Simulation summary

ordered Sn₀.₅Ge₀.₅ (Pmna, No. 53), +1% biaxial strain in the (001) plane by r2SCAN → calculated electronic band gap 0.0 eV
ZrTiGe2 (Amm2), +2% biaxial strain in the (001) plane by LDA → cell volume per atom 17 Å³/atom
O₆SnZr₂ (C2, No. 5) by rigid-ion Morse (force field) (remark: doubtful) → G_VRH 7.90 GPa, aggregate Young's modulus Y (VRH) 22.89 GPa, ν (Hill average) 0.449, isotropic aggregate VP 5.578 km s⁻¹, isotropic aggregate VS 1.690 km s⁻¹, elastic-constant Debye temperature TD 192.3 K
GdNaSSe (R3m, No. 160) by r2SCAN → calculated electronic band gap 2.0 eV
ordered Si₀.₅Ge₀.₅ (Pmma, No. 51), -2.4% uniaxial strain along [001] by Tersoff (force field) → strain-induced change in total energy 4.005 meV/atom, uniaxial stress (tension positive) -2.474 GPa
CuAu-ordered Ga2PAs (P-4m2), on the lattice of Al2PAs by rSCAN → calculated electronic band gap 1.3 eV; vs measured: unstrained Ga2PAs (alloy, F-43m): band gap 2.0 eV (300 K)
BaFe₂O₆Sn (P4/mmm, No. 123) by r2SCAN (remark: doubtful) → DOS near EF (about ±0.2 eV) 0.348 states/eV per atom
Pb3ZrTi2O9 (P4/mmm) by r2SCAN (remark: doubtful: it includes the strain energy of another functional's geometry) → E_f -2.6 eV atom⁻¹
AgAuSn (I4/mmm, No. 139), +3% uniaxial strain along [110] by LDA → DOS near EF (about ±0.2 eV) 0.348 states/eV per atom
As₂CdO₆ (P3̄1m, No. 162) by HSE06@PBE → calculated electronic band gap 4.0 eV
α-berlinite (AlO₄P), -2% biaxial strain in the (0001) plane by HSE06@PBE → calculated lowest direct bandgap 7.539 eV
SeTeW, 2D sheet, +0.75% uniaxial strain along a shortest lattice vector by PBEsol (remark: doubtful) → electron affinity 3.9 eV